| Formula | Symmetry | Theory | Average volume per atom [Å^3/atom] | experiment |
|---|---|---|---|---|
| Zn6Hf5Mg | Immm, no. 71 | DFT (r2SCAN) | 17.5 | - |
| Pt2Ca2Ge | Fdd2, no. 43 | DFT (r2SCAN) | 21.4 | - |
| InCuBaF7 | C2/c, no. 15 | r²SCAN+U | 14.2 | - |
| CdPbS2 | R-3m, no. 166 | DFT (r2SCAN) | 23.3 | - |
| MnHfF6 | Fm-3m | r²SCAN+U | 17.4 | - |
| MnSrRbO4 | P212121, no. 19 | r²SCAN+U | 15.7 | - |
| Ga3Cu4Ca2Si | P-4m2, no. 115 | DFT (r2SCAN) | 17.0 | - |
| NbRhZn | Imm2 | DFT (r2SCAN) | 15.0 | - |
| PdMoTiHf | P4mm, no. 99 | DFT (r2SCAN) | 16.9 | - |
| ordered Hf0.5Ti0.5Fe2 | F-43m, no. 216 | DFT (r2SCAN) | 13.9 | - |
| UFe8Al4 | I4/mmm | DFT (r2SCAN) | 13.9 | - |
| Gd(SeO4)Cl | C2/m | DFT (r2SCAN) | 16.5 | - |
| ZnS | P3m1, no. 156 | DFT (r2SCAN) | 19.6 | volume = 19.78 Å³/atom (diffraction) |
| Au2Rb6OCl2 | C2/m, no. 12 | r²SCAN+rVV10 | 37.5 | - |
| Ba2PoF2 | I4/mmm, no. 139 | r²SCAN+rVV10 | 27.3 | - |
| Ba5MgIn4 | P4/mmm | DFT (r2SCAN) | 39.4 | - |
| GaPtMg2Sr | I4mm, no. 107 | DFT (r2SCAN) | 23.0 | - |
| LaAg2Zn3 | Cmcm | DFT (r2SCAN) | 19.6 | - |
| IrMnZnO6 | P-31c, no. 163 | r²SCAN+U | 10.4 | - |
| RhYBC | P4/nmm, no. 129 | DFT (r2SCAN) | 13.2 | - |
| AuCuBa2As2 | P-6m2, no. 187 | r²SCAN+rVV10 | 26.0 | - |
| C14H10CuN4O6S2 | P-1 | r²SCAN+rVV10 | 11.1 | - |
| Y2Zn3Sn | Pmm2 | DFT (r2SCAN) | 21.4 | - |
| WCrLi4Po2O12 | P1, no. 1 | DFT (r2SCAN) | 11.6 | - |
| FeRbBr3 | C2/c, no. 15 | r²SCAN+U+rVV10 | 29.7 | - |
| MnTa3 | Immm, no. 71 | DFT (r2SCAN) | 16.1 | - |
| ZrSbH | P-6m2, no. 187 | DFT (r2SCAN) | 16.4 | - |
| PdTa2Hf2 | I4/mmm, no. 139 | DFT (r2SCAN) | 18.6 | - |
| Al5CoHf | P4/mmm, no. 123 | DFT (r2SCAN) | 15.8 | - |
| Rh6CrV | P-6m2, no. 187 | DFT (r2SCAN) | 13.4 | - |
| K2GeVF6 | P-1, no. 2 | r²SCAN+U | 15.2 | - |
| Ba3Ag2P4 | C2/m | r²SCAN+rVV10 | 24.9 | - |